Compound  Symmetry  System  Theory  Remark  Result  measured
LaNbO4  I41/a  -  r²SCAN  -  theoretical bandgap energy 4.66 eV  LaNbO4 (monoclinic fergusonite, C2/c): band gap 4.35 eV (powder, UV-vis diffuse reflectance)
Ti₃Rh₂Cd₃  P4/mmm  -  r²SCAN  -  atomic volume 17.3 Å³ per atom  -
In₄Ge₂O₈(OH)F₃  Pc  -  r²SCAN  -  heat of formation -1.99 eV/atom  -
CdZn₄Se₅  I4̄m2  -  a search for surface states (r2SCAN+rVV10)  may differ on a face or cut of like energy  theoretical band gap narrowing due to unoccupied surface states 0.00 eV; theoretical intrusion of filled surface bands into the bulk gap 0.00 eV; theoretical portion of the bandgap spanned by surface states 0.00 eV  -
Nb₅Si₃B(112̄2) slab  P6₃/mcm  -  PBEsol  -  E_vac − E_F 4.26 eV  -
Ca2CuGa  P21/m  -  r2SCAN+rVV10  -  atomic volume 24.8 Å³ per atom  -
Ba₃Ta₂O₇  I4/mmm  -  r²SCAN  -  atomic volume 15.1 Å³ per atom  -
TiPd₅Ge  P4/mmm  -  r²SCAN  -  atomic volume 15.4 Å³ per atom  -
W₂B(312) slab  I4/mcm  -  PBEsol  -  γ_surf 3.67 J m-2  -
NaH₂AsO₄·H₂O  P2₁/m  -  r2SCAN+rVV10  -  net magnetic moment μ 0.00 μ_B/atom  -
In₃AlN₄  Cm  -  r2SCANh  -  theoretical minimum vertical gap between the valence and conduction bands 1.37 eV; density ρ 6.31 g/cm³; ΔE vs. competing phases 70 meV per atom  -
Ba₂SrMoO₆  C2/m  -  r²SCAN  -  heat of formation -2.87 eV/atom  -
Ga₂S₃  R3̄c  -  r2SCAN+rVV10  -  atomic volume 18.0 Å³ per atom  Ga2S3 (Cc): volume 21.34 Å³/atom (294 K, diffraction)
NdZrSb  I4/mmm  -  r2SCAN+rVV10  -  atomic volume 26.7 Å³ per atom  -
Sr₈Bi₁₁PO₃₈  P2  -  r2SCANh  -  theoretical bandgap energy 1.43 eV  -
Zr3Ru4In  Im-3m  (100) surface  r²SCAN  -  γ_surf 2.43 J m-2  -
LaAuO₂  P6₃/mmc  -  the study of doping limits (r2SCAN, against HSE06's band edges)  -  n-type doping limit below the CBM 1.27 eV; p-type doping limit above the VBM 0.41 eV; minimum of the electron and hole doping limits 0.41 eV  -
CdI2-type HfTe₂(0001) slab  -  -  r2SCAN+rVV10  -  E_vac − E_F 4.89 eV  -
LiGdTe₂(0001) slab  R3̄m  -  r2SCAN+rVV10  -  γ_surf 0.34 J m-2  -
NaLuTe₂  R3̄m  -  r2SCAN+rVV10  -  atomic volume 30.0 Å³ per atom  -
Mg₂SiN₄  P4̄  -  r²SCAN  -  density ρ 2.57 g/cm³; cohesive energy (E_coh) 4.28 eV/atom  -
K₆PdSi₂(101̄1) slab  R3̄m  -  r²SCAN  perhaps lowered by a distortion  γ_surf 0.22 J m-2  -
MnFeGa  P6₃/mmc  -  r²SCAN  -  lowest optical phonon frequency ω_opt(Γ) 106 cm⁻¹; highest zone-centre vibrational wavenumber excluding the longitudinal-optical (LO) shift 315 cm⁻¹  -
Mn₃Al₉Ge  P6₃/mmc  -  r²SCAN  -  crystal elongation from the Wulff construction 1; flatness of the crystal's equilibrium form 1; Wulff area fraction of the main facet family 36 %; weighted surface energy of the Wulff shape 1.302 J m-2; nanoparticle formation energy (size 5 nm) -0.026 eV/atom; Wulff shape sphericity Ψ 0.98  -
La₅Cu₆  Cmmm  -  r²SCAN  -  compression modulus 50 GPa  -
CuCd₂GaS₄  Pmn2₁  -  r²SCAN  -  atomic volume 21.8 Å³ per atom  -
IrNb15N20  Cm  -  r²SCAN  -  modulus of rigidity (G) 142 GPa; Young's modulus E 365 GPa  -
Gd₃CuO₆  P1̄  -  r2SCAN+U+rVV10  -  highest magnetic moment on any atom 6.85 Bohr magnetons; J_s 0.00 T; ferromagnetic stabilization energy relative to the lowest competing magnetic order -4 meV per magnetic atom  -
θ-TaN  -  dilute solid solution of magnesium  r²SCAN  -  heat of solution of magnesium on the tantalum sublattice 0.93 eV; solution energy of Mg on the Ta site at saturation 2.93 eV; relaxation volume of Mg on the Ta site -0.6 Å^3  -
Li2Cu5Si4O14  P-1  -  r2SCAN+U  -  atomic volume 10.8 Å³ per atom  volume 10.82 Å³/atom (diffraction)
BaBe(PO₄)F  Cc  -  HSE06  -  theoretical minimum vertical gap between the valence and conduction bands 8.46 eV  -
Ca4Cu3Al  Pmm2  -  r²SCAN  -  heat of formation -0.12 eV/atom  -